First-principles data

SevenNet-0 (machine-learned potential) gives monoclinic MgGeO₃ (Cm) an average volume per atom of 11.3 Å³ per atom. In experiments on MgGeO3 (C2/c), the volume is 10.88 Å³/atom (293 K, diffraction).
MACE-MPA-0 (machine-learned potential) predicts that Lu2TaAsO8 (Cm) has an average volume per atom of 12.1 Å³ per atom.
r2SCAN gives orthorhombic LiSi₂N₃ (Cmc2₁) an average volume per atom of 9.7 Å³ per atom.
PET-MAD-S 1.6 (machine-learned potential) gives orthorhombic CaZnF₄ (Cmmm) an average volume per atom of 13.6 Å³ per atom. Measurements on CaZnF4 (I41/a) find a volume of 13.00 Å³/atom (diffraction).
r2SCAN+D3(BJ) gives monoclinic W₄SSe₇ (Cm) an average volume per atom of 20.3 Å³ per atom.
PBEsol predicts that tetragonal Ga₄InAs₅ (I-4) has an average volume per atom of 23.9 Å³ per atom.
SevenNet-0 (machine-learned potential) gives Ti2NbCN2 (Immm) an average volume per atom of 10.3 Å³ per atom.
PBE gives cubic NbW₃ (Fm-3m) an average volume per atom of 16.5 Å³ per atom.
PET-OMAD-S (machine-learned potential) gives rhombohedral YTaC₂ (R-3m) an average volume per atom of 12.8 Å³ per atom.
MACE-MPA-0 (machine-learned potential) predicts that VTaGeSi3 (P4mm) has an average volume per atom of 14.1 Å³ per atom.
MACE-MPA-0 (machine-learned potential) predicts that orthorhombic PdNiSi₂ (Pmc2₁) has an average volume per atom of 13.4 Å³ per atom.
PBE predicts that PdAuPb8 (C222) has an average volume per atom of 29.8 Å³ per atom.
PET-OMAD-S (machine-learned potential) gives rhombohedral Pd₄SiGe₃ (R3) an average volume per atom of 15.0 Å³ per atom.
MACE-MPA-0+D3(BJ) (machine-learned potential) predicts that rhombohedral InGaZnO₄ (R3m) has an average volume per atom of 12.0 Å³ per atom.
r2SCAN predicts that SiSb2O7 (P63/m) has an average volume per atom of 14.5 Å³ per atom.
PET-MAD-S 1.6 (machine-learned potential) predicts that Cd3S2Se (P3m1) has an average volume per atom of 26.5 Å³ per atom.
BLYP predicts that monoclinic Ag₄OF (P2/m) has an average volume per atom of 16.1 Å³ per atom.
PBEsol gives PdNiGe2 (Pmn21) an average volume per atom of 14.5 Å³ per atom.
SevenNet-0 (machine-learned potential) predicts that cubic YHfNi₄ (F-43m) has an average volume per atom of 14.5 Å³ per atom.
PBE gives β-tin-type InSb (I-4m2) an average volume per atom of 28.9 Å³ per atom. Measurements on InSb (F-43m) find a volume of 33.98 Å³/atom (diffraction).
PBE predicts that CsRbClI (R3m) has an average volume per atom of 48.1 Å³ per atom.
MACE-MPA-0 (machine-learned potential) predicts that cubic Li₂CdPd (Fm-3m) has an average volume per atom of 15.4 Å³ per atom.
LDA gives SnMgO2 (Aem2) an average volume per atom of 13.0 Å³ per atom.
SevenNet-l3i5 (machine-learned potential) gives monoclinic Cd₂Hg₃ZnSe₃Te₃ (Cm) an average volume per atom of 32.3 Å³ per atom.